{"compound": "K2CuH3", "space_group": "No. 14", "method": "r2SCAN meta-GGA", "average volume per atom [Å^3/atom]": 18.5}
{"compound": "WMoO6", "space_group": "No. 4", "method": "r2SCAN+rVV10", "modulus of rigidity [GPa]": 51, "modulus of elasticity [GPa]": 113}
{"compound": "SnGe3O8", "space_group": "P-421m", "method": "r2SCAN meta-GGA", "total magnetic moment per atom [Bohr magnetons per atom]": 0.00}
{"compound": "(100) Cr2Te4O11 surface", "space_group": "No. 4", "method": "r2SCAN meta-GGA", "surface formation energy [J/m2]": 0.74}
{"compound": "double perovskite Sr2AlTaO6", "space_group": "Fm-3m", "method": "r2SCAN meta-GGA", "density ρ [g/cm^3]": 6.74, "E_compound − E_competing phases [meV atom⁻¹]": -55, "cohesive energy [eV/atom]": 6.57}
{"compound": "Hf5Ta2C6O2", "space_group": "No. 166", "method": "r2SCAN meta-GGA", "density ρ [g/cm^3]": 12.46, "E_compound − E_competing phases [meV atom⁻¹]": 77, "cohesive energy [eV/atom]": 8.08, "N(E_F) [per eV per atom]": 0.16}
{"compound": "Ba2SiH4", "space_group": "No. 44", "method": "r2SCAN+rVV10", "total magnetic moment per atom [Bohr magnetons per atom]": 0.00}
{"compound": "LiCuSi2B12", "space_group": "P-1", "method": "HSE06 hybrid DFT", "computed minimum direct energy gap [eV]": 2.48}
{"compound": "Y8Al3AsO19", "space_group": "P21", "method": "r2SCAN meta-GGA", "average volume per atom [Å^3/atom]": 13.2}
{"compound": "CePt3", "space_group": "No. 221", "method": "DFT (PBEsol)", "formation energy [eV/atom]": -0.93}
{"compound": "B2F4 (diboron tetrafluoride)", "space_group": "No. 14", "method": "DD-r2SCANH", "DD-r2SCANH minimum direct gap minus fundamental gap [eV]": 0.02}
{"compound": "Mo3GaB3", "space_group": "No. 63", "method": "r2SCAN meta-GGA", "total magnetic moment per atom [Bohr magnetons per atom]": 0.00}
{"compound": "C2SF6", "space_group": "No. 8", "system": "no spin", "method": "r2SCAN+rVV10", "average volume per atom [Å^3/atom]": 13.0}
{"compound": "W2OsRh3", "space_group": "No. 13", "method": "r2SCAN meta-GGA", "density ρ [g/cm^3]": 16.74, "E_compound − E_competing phases [meV atom⁻¹]": 42, "cohesive energy [eV/atom]": 6.91, "N(E_F) [per eV per atom]": 0.56}
{"compound": "Bi3AsTe6", "space_group": "R3m", "method": "HSE06+D3", "formation energy [eV/atom]": -0.18}
{"compound": "MgMnW3N5", "space_group": "No. 186", "system": "neutral V_N defect, N-rich", "method": "r2SCAN meta-GGA", "ΔE_f [eV]": 0.17}
{"compound": "half-Heusler LiInSn", "space_group": "F-43m", "measured": "volume 24.80 Å³/atom (diffraction)", "method": "r2SCAN meta-GGA", "average volume per atom [Å^3/atom]": 25.3}
{"compound": "NiCrTe4", "space_group": "No. 12", "method": "r2SCAN+rVV10", "max. atomic moment [Bohr magnetons]": 2.94, "μ_0M_s [T]": 0.00, "Fermi-level spin polarization magnitude [%]": 0.00, "energy gain of the FM state over the most stable alternative spin configuration [meV per magnetic atom]": -31}
{"compound": "Zn16SiTe15", "space_group": "No. 217", "method": "r2SCANh", "computed energy gap [eV]": 0.00}
{"compound": "Zr5Bi3O", "space_group": "No. 193", "method": "r2SCAN meta-GGA", "density ρ [g/cm^3]": 9.73, "cohesive energy [eV/atom]": 5.13, "N(E_F) [per eV per atom]": 0.398}
{"compound": "Cu4Te", "space_group": "No. 147", "method": "r2SCAN meta-GGA", "formation energy [eV/atom]": 0.01}
{"compound": "Na26Li2Mg24RhBi25", "space_group": "P2", "method": "r2SCAN meta-GGA", "average volume per atom [Å^3/atom]": 28.5}
{"compound": "Rb3NaSrCl6", "space_group": "R-3c", "method": "HSE06 hybrid DFT", "computed energy gap [eV]": 6.47}
{"compound": "(0001) Ti13Se8S18 surface", "space_group": "No. 164", "method": "r2SCAN+rVV10", "surface formation energy [J/m2]": 0.18}